First-principles data

When wurtzite BeO (space group #186) is calculated with PBEsol+D3(BJ), the calculated lowest direct band-gap energy E_dir is 7.455 eV. When BeO (P63mc) is measured, the band gap is 10.6 eV (wurtzite).
When niobium tungsten carbide (Nb2W2C3) (space group #44) is calculated with LDA, the mean density of states in a window of roughly ±0.2 eV centred on EF is 0.447 states/eV per atom.
When PtPd3 (space group Pmm2) is calculated with r²SCAN, the electron-phonon resistivity at 300 K is 23.5 micro-ohm cm.
When MgInBr2Cl (space group #123) (uniaxially strained by +1% along [110]) is calculated with HSE06, the calculated lowest direct band-gap energy E_dir is 3.553 eV, the ΔE vs. the undeformed cell is 0.322 meV/atom and the uniaxial tensile stress (negative in compression) is 0.366 GPa.
We ran PET-MAD-S 1.6 (machine-learned potential) on K2GeSeTe (space group P21/m) and found that its average volume per atom is 35.9 Å^3/atom.
When InHHfF6 (space group P1) is calculated with HSE06, the bulk modulus is 5 GPa.
We ran PBEsol+D3(BJ) on ordered As2Se1.5Te1.5 (space group #8) (remark: doubtful: the gap is so narrow that the bands may be inverted) and found that its conduction-band effective mass is 0.12 mₑ.
We ran r²SCAN on α-VIr (space group Cmmm) (-0.5% uniaxial strain along [100]) and found that its length of lattice vector a is 5.715 Å, its cell parameter along the b axis is 6.745 Å, its c lattice constant is 2.813 Å, its ρ_calc is 14.90 g/cm^3, its mean nearest-neighbour (NN) spacing is 2.482 Å and its shortest bond length from Ir to its first coordination sphere is 2.640 Å. Measurements on VIr (Cmmm) find a = 5.791, b = 6.756, c = 2.796 Å (diffraction, on the paper's own axes).
We ran HISS on tantalum titanium carbide (TaTiC2) (space group #187) and found that its calculated bandgap is 0.00 eV.
When ordered Mg0.2Cd0.6Hg0.2Se0.2Te0.8 (space group #8) is calculated with r2SCAN+D3(BJ), the calculated bandgap is 0.89 eV.
We ran HISS on VNi2Ag intermetallic (space group #123) and found that its mean density of states in a window of roughly ±0.2 eV centred on EF is 0.543 states/eV per atom and its avg. Fermi velocity vF is 5.340 10⁵ m/s.
We ran HSE06 on cesium actinium lanthanum sulfide (Cs2AcLaS4) (space group #10) and found that its ΔHf is -2.07 eV atom⁻¹.